| formula | space group | system | functional | remark | calculated band gap [eV] | experimental value |
|---|---|---|---|---|---|---|
| monoclinic Au1 Cd2 In1 S2 Se2 | Cm, monoclinic | - | G0W0 with spin-orbit coupling | - | 0.66 | - |
| Zr4Ni3As8 | P-4m2 | - | HSE06 | - | 0.00 | - |
| orthorhombic Te3 Y1 | Cmcm, orthorhombic | - | vdW-DF3-opt2 | - | 0.00 | - |
| trigonal Mg2 O3 Zn1 | P$\bar{3}$m1, trigonal | - | r2SCAN+U | - | 3.90 | - |
| monoclinic F5 K1 Pb1 | C2/c, monoclinic | - | HSE06 | - | 5.03 | - |
| orthorhombic Hf2 Ni4 Si4 Zr1 | Immm, orthorhombic | - | r²SCAN | - | 0.00 | - |
| Ta7Mo | Cmmm | - | r²SCAN | - | 0.00 | - |
| double perovskite Sr$_{2}$CdTeO$_{6}$ | - | - | HSE06 | - | 3.62 | band gap = 3.8 eV (powder, diffuse reflectance) |
| tetragonal O1 Pb1 Pr2 | P4/nmm, tetragonal | - | HSE06 | 4f levels left out | 0.00 | - |
| hexagonal Al1 C2 Sc3 | P6$_{3}$/mmc, hexagonal | spin-unpolarized | r²SCAN | - | 0.00 | - |
| monoclinic Bi2 O4 Sr1 | C2/m, monoclinic | - | HSE06 | - | 3.71 | - |
| orthorhombic Ba1 Ca23 O32 Sn4 | Cmmm, orthorhombic | - | r2SCANh | - | 4.35 | - |
| hexagonal Ga1 N2 V3 | P6$_{3}$/mmc, hexagonal | - | r²SCAN | - | 0.00 | - |
| rhombohedral Bi1 Sb3 Te6 | R$\bar{3}$m, rhombohedral | - | r2SCAN+rVV10 | - | 0.37 | Bi1 Sb3 Te6 (alloy, R-3m): band gap = 0.17 eV (FTIR absorption edge) |
| tetragonal Hg3 Ti5 | P4/mmm, tetragonal | - | r²SCAN | - | 0.00 | - |
| rock-salt LaN | Fm-3m | - | r²SCAN | - | 0.21 | - |
| garnet-type Na$_{3}$Ga$_{3}$Te$_{2}$O$_{12}$ | - | - | DD-r2SCANH with spin-orbit coupling | - | 5.58 | - |
| BaHf(BO3)2 | R-3c | - | HSE06 | - | 6.59 | - |
| triclinic Mo12 O48 Sc7 Zr1 | P1, triclinic | - | r²SCAN | - | 0.00 | - |
| Mg2NbN3 | C2/c | - | HSE06 | - | 2.38 | - |
| monoclinic B1 K2 Na1 P2 | C2/m, monoclinic | - | HSE06 | - | 2.51 | - |
| rhombohedral Nb1 Ni2 Sc1 Sn2 | R3m, rhombohedral | - | DD-RSH-CAM with spin-orbit coupling | - | 0.32 | - |
| Sc4Hf3O12 | P-1 | start: r²SCAN | GW (G0W0 from r2SCAN) | - | 6.71 | - |
| Ta3Sn | Pm-3n | no spin | r²SCAN | - | 0.00 | Ta3Sn (A15, Pm-3n): band gap = 0 eV (a metal, no gap) |
| Hf5ZrN3 | C2/m | - | r²SCAN | - | 0.00 | - |
| triclinic Co1 O48 Rh8 Sr7 Te8 | P1, triclinic | - | HSE06 | - | 1.65 | - |
| tetragonal Mg2 Os1 Y3 | P4/mmm, tetragonal | - | r²SCAN | - | 0.00 | - |
| monoclinic As3 Sb1 Sn2 Zn2 | C2, monoclinic | - | HSE06 | - | 0.53 | - |
| tetragonal Ir1 S1 Sn3 | P4/nmm, tetragonal | - | HSE06 | - | 0.00 | - |
| monoclinic As1 In3 Se3 | Cm, monoclinic | - | HSEsol | - | 0.84 | - |
| triclinic Cu12 O16 Os1 P3 | P1, triclinic | - | HSE06 | - | 0.94 | - |
| triclinic Ag1 Mg7 O16 V8 | P$\bar{1}$, triclinic | - | r²SCAN | - | 0.00 | - |